Crystal & Space group & System & lab value & Method & Remark & Result \\
\hline
Cu-Mn compound Cu$_{3}$Mn & Pmmm & - & - & PBE & not the ground state & density of states within about 0.2 eV of the Fermi level 0.541 states/eV per atom; mean Fermi velocity 4.814 10⁵ m/s; spin polarisation near the Fermi level -48.81 %; largest spin moment on one atom 3.428 μB \\
potassium zirconium molybdenum oxide K$_{2}$ZrMoO$_{6}$ & P4/mmm & 8 GPa & - & r2SCAN & - & change in volume -4.359 % \\
indium gallium arsenide In$_{3}$GaAs$_{4}$ & P$\bar{4}$3m & - & In3GaAs4 (alloy, F-43m): band gap 0.57 eV (13 K, photoluminescence) & HSEsol & - & calculated band gap 0.21 eV \\
As2 In5 P1 Sb2 & R3m & - & - & PET-OMat-S (machine-learned potential) & - & volume 31.7 Å³/atom \\
tantalum niobium carbide TaNb$_{2}$C$_{3}$ & R32 & -1.5% strain applied along the [0001] axis & - & SCAN & - & density of states within about 0.2 eV of the Fermi level 0.754 states/eV per atom \\
MgNi2O3 & P-3m1 & -1% biaxial strain in the (0001) plane & - & PET-OMat-S (machine-learned potential) & - & lowest optical phonon at the zone centre (negative if imaginary) 160.4 cm⁻¹ \\
cesium cobalt niobium oxide CsCoNb$_{2}$O$_{7}$ & Pmc2$_{1}$ & - & - & r2SCAN & - & largest spin moment on one atom 2.940 μB \\
Mo-Co compound Mo$_{2}$Co & Fm$\bar{3}$m & 16 GPa & - & PBEsol & - & lattice constant a 5.556 Å; density 9.716 g/cm³; mean distance to the nearest neighbour 2.406 Å; shortest distance from Co to its first shell of neighbours 2.406 Å; longest distance from Co to its first shell of neighbours 2.406 Å; change in volume -6.000 % \\
Nb2O5 & Pmmn & - & Nb2O5 (α): electron mass 4 m_e (oxygen-deficient, n-type, Seebeck effect) & BLYP & - & mean electron effective mass 0.66 m_e \\
aluminum niobium oxide AlNbO$_{4}$ & P$\bar{4}$m2 & - & - & PBEsol & - & lattice constant a 3.377 Å; lattice constant c 5.118 Å; density 5.232 g/cm³; mean distance to the nearest neighbour 1.901 Å \\
tin silicide SnSi$_{3}$ & C2 & - & - & PBE & - & formation energy 0.25 eV/atom \\
scandium gallium nitride Sc$_{4}$GaN$_{5}$ & R$\bar{3}$m & - & - & PET-MAD-S 1.6 (machine-learned potential) & - & volume 10.9 Å³/atom \\
strontium hafnium manganese oxide Sr$_{2}$HfMnO$_{6}$ & P4/mmm & - & - & MACE-MPA-0 (machine-learned potential) & not the ground state & bulk modulus 149 GPa \\
Al$_2$LuO$_6$Y & P4/mmm & using the LaYAl$_2$O$_6$ cell parameters & - & PBEsol & - & mean distance to the nearest neighbour 2.019 Å; mean distance from the Lu site to its 12 nearest neighbours 2.635 Å \\
Ga4Al4As7Sb & Pm & -1% uniaxial strain along [001] & - & PBEsol & - & lattice constant a 7.032 Å; lattice constant b 4.061 Å; lattice constant c 13.29 Å; density 4.588 g/cm³; mean distance to the nearest neighbour 2.455 Å; shortest distance from As to its first shell of neighbours 2.421 Å \\
K2PdF4 & I4/mmm & on the lattice of K2NiF4 & - & vdW-DF-cx & - & calculated band gap 0.00 eV \\
Al2 Ge1 I2 Pb1 & - & isolated sheet & - & HSEsol & - & calculated band gap 0.00 eV \\
As1 Ga5 P4 & Cm & - & - & WC & doubtful: it includes the strain energy of another functional's geometry & formation energy -0.37 eV/atom \\
Bi1 S3 Sb1 & C2 & ε$_{biax}$ = +1% in the (001) plane & - & PBEsol & - & longest distance from Bi to its first shell of neighbours 2.873 Å; strain normal to the (001) plane -0.240 % \\
β-SiC & - & [001]–[110] shear strain: +1.2% & unstrained SiC (3C, F-43m): hole mass 0.45 m_e & PBEsol & - & hole mass (harmonic mean over directions) 0.515 m_e; energy relative to the unstrained cell 1.133 meV/atom; shear stress 2.926 GPa \\
tantalum niobium oxide Ta$_{3}$NbO$_{10}$ & Amm2 & ε$_{biax}$ = -3.6% in the (001) plane & - & PET-OMAD-S+D3(BJ) (machine-learned potential) & - & volume 16.1 Å³/atom \\
TaW2MoTe8 & Pmm2 & - & - & rev-vdW-DF2 & - & formation energy -0.16 eV/atom \\
HfZrO4 & Cmmm & - & - & SevenNet-l3i5 (machine-learned potential) & - & energy relative to the I41/a structure -9.46 meV/atom \\
As1 K4 P1 Zn1 & R3m & +3% strain applied along the [11$\bar{2}$0] axis & - & r2SCAN & - & volume 35.9 Å³/atom \\
Co & Fm-3m & -1.5% uniaxial strain along [110] & unstrained Co (Fm-3m): volume 11.17 Å³/atom (diffraction) & LDA & - & volume 10.1 Å³/atom \\
Ge1 O7 Sc2 Si1 & Cm & - & - & LDA & doubtful: it includes the strain energy of another functional's geometry & formation energy -3.22 eV/atom \\
scandium indium nitride Sc$_{2}$InN$_{3}$ & P$\bar{3}$m1 & ε$_{biax}$ = +1.2% in the (0001) plane & - & PET-MAD-S 1.6 (machine-learned potential) & - & volume 11.9 Å³/atom \\
Y3ScMg4 & Im-3m & - & - & PBE & - & lowest optical phonon at the zone centre (negative if imaginary) 54.92 cm⁻¹ \\
lithium tantalum niobium oxide Li$_{2}$TaNbO$_{6}$ & P4/m & 5 GPa & - & PBE & - & hole mass (harmonic mean over directions) 1.790 m_e \\
niobium phosphide NbP & I4$_{1}$md & ε$_{biax}$ = -1.5% in the (110) plane & unstrained NbP (non-centrosymmetric tetragonal, I41md): band gap 0 eV (metallic, no gap) & PBE & - & calculated band gap 0.00 eV \\
famatinite Cu$_{3}$SbS$_{4}$ & - & ε$_{biax}$ = +1.5% in the (001) plane & - & r2SCAN & doubtful & density of states within about 0.2 eV of the Fermi level 0.152 states/eV per atom \\
Mo4 Se3 Te5 & Pm & - & - & PBE+D2 & - & hole mass (harmonic mean over directions) 1.315 m_e \\